DFT results

| Crystal | Space group | System | Theory | Volume [Å^3/atom] | experimental value |
|---|---|---|---|---|---|
| Ti2Mo2SeTe7 | P3m1 | -0.8% isotropic strain within the (0001) plane | rev-vdW-DF2 | 25.5 | - |
| AgCu3Ni2Sn2 | Pmm2 | +1.5% uniaxial strain along [100] | DFT-r2SCAN | 14.3 | - |
| GeSb2Se2Te2 | Imm2 | - | PET-OMAD-S (machine-learned potential) | 28.4 | - |
| KY2CuS4 | Cmcm | - | PET-MAD-S 1.6 (machine-learned potential) | 22.8 | volume = 22.50 Å³/atom (diffraction) |
| SiSn | P-6m2 | - | DFT (LDA) | 26.6 | - |
| AgSbTe2 | R-3m | - | DFT-PBEsol | 27.0 | AgSbTe2 (P4/mmm): volume = 27.91 Å³/atom (293 K, diffraction) |
| AgSbSeTe | P3m1 | - | SevenNet-l3i5 (machine-learned potential) | 27.0 | - |
| PdNiIn2 | P21/m | - | DFT (LDA) | 16.2 | - |
| NbWO4 | Cmmm | 2 GPa | DFT-PBE | 11.5 | - |
| Cd3ZnCrO6 | Cc | - | PBE+U | 13.0 | - |
| Be3CaO4 | Amm2 | - | SevenNet-0 (machine-learned potential) | 9.8 | - |
| Sn5MgSe6 | P4mm | - | DFT (LDA) | 25.6 | - |
| B2NP | Cmm2 | - | PBE+D3(BJ) | 12.6 | - |
| YGa2AlP4 | Cm | 1.5 GPa | PET-OMat-S (machine-learned potential) | 22.9 | - |
| AgCu2Al | R3m | 3 GPa | DFT-r2SCAN | 13.4 | - |
| Pb2SnTiO6 | P4mm | - | DFT-r2SCAN | 13.3 | - |